Simulation summary

- Ti4Cu5B6 (space group Cmmm, #65): PBE magnetic moment per atom 0.00 μ_B/atom
- Cs2TlRhF6 (space group Fm-3m, #225): r2SCAN volume 19.6 Å^3/atom
- RbTaO3 (space group Amm2): r2SCANh volume 13.2 Å^3/atom; vs experimental value: RbTaO3 (C2/m): volume 16.53 Å³/atom (diffraction)
- SrCdSiS4 (space group I-4, #82): an optimally tuned hybrid (PBE-based) tuned short-range Fock exchange fraction α 32.0 %, Wannier spread Ω of the orbital used for tuning 2.23 Å²
- RaFe4S7 (space group P1, #1): r2SCAN E_form -0.85 eV atom⁻¹
- Na4TaO4Cl (space group C2/m, #12): PBE computed bandgap energy 2.72 eV
- BaNi2F7 (space group R-3m, #166): r2SCAN+U computed bandgap energy 0.49 eV
- MgZrNi4 (space group F-43m, #216): r2SCAN E_form -0.38 eV atom⁻¹